DFT results

With HSE, we obtain for potassium tetrafluoroargentate (#63) a mean atomic volume of 18.2 Å³ per atom. Experimentally, KAgF4 (I4/mcm) has a volume of 16.17 Å³/atom (diffraction).
Calculations on AuGaZrO4 (P-1) with r²SCAN yield a formation energy of -2.25 eV atom⁻¹.
Calculations on LaTaCuSi (C2/m) with r²SCAN yield a magnetization M of 0.00 Bohr magnetons per atom.
With r2SCAN+rVV10, we obtain for Ru₃AlSb₄ (ruthenium aluminum antimonide) (#10) a mean atomic volume of 19.3 Å³ per atom.
With r²SCAN, we obtain for Ba₂Hf₇O₁₆ (barium hafnium oxide) (#148) a formation energy of -3.70 eV atom⁻¹.
With GGA-PBEsol, we obtain for MnFeC (P63mc) a mean atomic volume of 8.5 Å³ per atom.
Calculations on ScReMn₂Fe₆Ge₂ (#156) with r2SCAN with spin-orbit coupling in second variation yield a r2SCAN m_orb at the site with the largest local moment of 0.020 μB.
With r²SCAN, we obtain for Cu₂RhTiO₆ (copper rhodium titanium oxide) (#2) (remark: the magnetic order is undecided) a maximum local magnetic moment of 0.68 μB, a Js of 0.00 T, an absolute spin polarisation at the Fermi level of 0.00 % and an energy of the lowest non-ferromagnetic order relative to the ferromagnetic state of -39 meV per magnetic atom.
Calculations on AgGeF₃ (#61) with r²SCAN yield a magnetization M of 0.00 Bohr magnetons per atom.
Calculations on the (101) surface plane of intermetallic NiPd₂Ag (#123) with r²SCAN yield a work function of 4.63 eV.
Calculations on FeBe₂B₂ (iron beryllium boride) (#12) with r²SCAN yield a maximum local magnetic moment of 1.38 μB, a Js of 0.00 T, an absolute spin polarisation at the Fermi level of 0.00 % and an energy of the lowest non-ferromagnetic order relative to the ferromagnetic state of -33.7 meV per magnetic atom.
With r2SCAN+U, we obtain for cobalt metaborate (#9) a maximum local magnetic moment of 2.54 μB, a Js of 0.00 T and an energy of the lowest non-ferromagnetic order relative to the ferromagnetic state of -6 meV per magnetic atom.
Calculations on the (0001) surface plane of ScInS₂ (scandium indium sulfide) (#194) with r²SCAN yield a valence band maximum below the vacuum level of 4.72 eV.
Calculations on Y₂VMnC₃ (yttrium vanadium manganese carbide) (#12) with r²SCAN yield a magnetization M of 0.00 Bohr magnetons per atom.
With r2SCAN+rVV10, we obtain for NiMo₃Te₃ (nickel molybdenum telluride) (#11) a formation energy of -0.01 eV atom⁻¹.
With r2SCAN+rVV10, we obtain for Li2CdSiTe4 (I-42m) a G-modulus of 12 GPa and a Young's modulus (Y) of 32 GPa.
Calculations on Sc3Co2Al (Fd-3m) with r²SCAN yield a maximum local magnetic moment of 1.23 μB, a Js of 0.00 T, an absolute spin polarisation at the Fermi level of 0.00 % and an energy of the lowest non-ferromagnetic order relative to the ferromagnetic state of -21 meV per magnetic atom.
With r²SCAN, we obtain for Ba₅C₂F₂ (#8) a magnetization M of 0.13 Bohr magnetons per atom.
With r2SCAN+rVV10, we obtain for ScTeI₇ (#2) a mean atomic volume of 40.0 Å³ per atom.
With r2SCAN+rVV10, we obtain for the (112̄3) surface plane of Hg₃AsSe₄I (#186) a γ_surf of 0.40 J/m².
With r²SCAN, we obtain for Sc₂WO₅ (scandium tungsten oxide) (#12) a magnetization M of 0.00 Bohr magnetons per atom.
Calculations on K18BiP5 (Cm) with r2SCAN+rVV10 yield a formation energy of -0.38 eV atom⁻¹.
With r²SCAN, we obtain for YTiN (yttrium titanium nitride) (#59) a magnetization M of 0.00 Bohr magnetons per atom.
Calculations on Zr₃PtB₃ (zirconium platinum boride) (#12) with r²SCAN yield a formation energy of -0.96 eV atom⁻¹.
Calculations on intermetallic Zr₂Zn₂In (#127) (spin polarisation off) with r²SCAN yield a formation energy of -0.39 eV atom⁻¹.
With PBEsol+DMFT at 600 K, paramagnetic, we obtain for Fe₄O₇ (iron oxide) (#15) (double counting: following, bands: pbesol, kelvin: 600) an Eg (DMFT, paramagnetic) of 1.0 eV, a maximum persistent local magnetic moment along one axis in the paramagnetic state (DMFT) of 4.65 μB and a largest instantaneous local magnetic moment along one axis from DMFT of 4.68 μB.
Calculations on Ca₂ZrO₃ (calcium zirconium oxide) (#148) with r²SCAN yield a formation energy of -3.02 eV atom⁻¹.
With r²SCAN, we obtain for Mn9Cu3Ga4 (P4/mmm) a maximum local magnetic moment of 3.83 μB, a Js of 0.00 T and an absolute spin polarisation at the Fermi level of 0.00 %.
With r²SCAN, we obtain for Sc₂InN₃ (scandium indium nitride) (#164) a formation energy of -1.42 eV atom⁻¹.
Calculations on B24As3P (R3m) with r2SCAN+rVV10 yield an incompressibility of 197 GPa.
Calculations on PdIn₂Se₄ (palladium indium selenide) (#74) with r2SCAN+rVV10 yield a theoretical density of 6.29 g/cm^3, an energy above the convex hull of competing phases of 55 meV atom⁻¹, a cohesive energy per atom of 3.47 eV atom⁻¹ and a density of states at the Fermi energy of 0.24 per eV per atom.
With r2SCAN+U, we obtain for rhombohedral bismuth iron oxide (#161) a mean atomic volume of 12.5 Å³ per atom. Experiment gives it a volume of 12.36 Å³/atom (296 K, diffraction).